Calculated properties

When CsRbLi2Cd2Te4 [C222] is calculated with PBEsol, the ε∞ (isotropic average) is 6.154 and the static refractive index n(0) averaged over directions is 2.481.
When the (110) Ta5Ru surface [C2/m] (9.2 Å thick layer) is calculated with LDA, the D(E) averaged from about 0.2 eV below to about 0.2 eV above EF is 0.848 states/eV per atom.
When Zn2SiO4 (Imma) is measured, a = 5.74, b = 11.507, c = 8.396 Å (diffraction, on the paper's own axes). When Zn2SiO4-V [Imma] is calculated with HSE06, the lattice parameter a is 5.741 Å, the length of lattice vector b is 11.51 Å and the c is 8.422 Å.
We ran HSE06 on Ge3Si4C3 [Cm] and found that its calculated band gap is 0.00 eV.
When TaNb3VN5 [P3m1] is calculated with r2SCAN, the D(E) averaged from about 0.4 eV below to about 0.4 eV above EF is 0.146 states/eV per atom.
We ran PBEsol on BaPtBi3 [Pmn21] and found that its V/N is 30.3 Å3/atom.
When ordered PbS0.25Te0.25Se0.5 [P2_1/m] is calculated with PBEsol, the V/N is 28.7 Å3/atom.
We ran MACE-MPA-0 (machine-learned potential) on a Cd substitutional on Cu in copper germanium sulphide [Imm2] (1 out of 10) and found that its substitutional energy is 0.02 eV.
We ran vdW-DF3-opt1 on Hf4O [Pm-3m] and found that its D(E) averaged from about 0.4 eV below to about 0.4 eV above EF is 0.767 states/eV per atom.
When a neutral Ag vacancy in CaYAgIn [F-43m] (32-atom cell, from the pure elements) is calculated with PET-OMat-S (machine-learned potential), the defect formation enthalpy ΔHf is 1.20 eV.
When the (110) NbCo2Cu surface [Fm-3m] (10.2 Å thick layer) is calculated with r2SCAN-L (remark: doubtful: it includes the strain energy of another functional's geometry), the E_surf is 2.38 J m⁻².
We ran LDA on a thin film exposing the (010) face of TaW2Mo (approximately 11 Å thick, indexed in the ordered unit cell, with Nb on the outermost Mo sites) and found that its D(E) averaged from about 0.2 eV below to about 0.2 eV above EF is 0.707 states/eV per atom.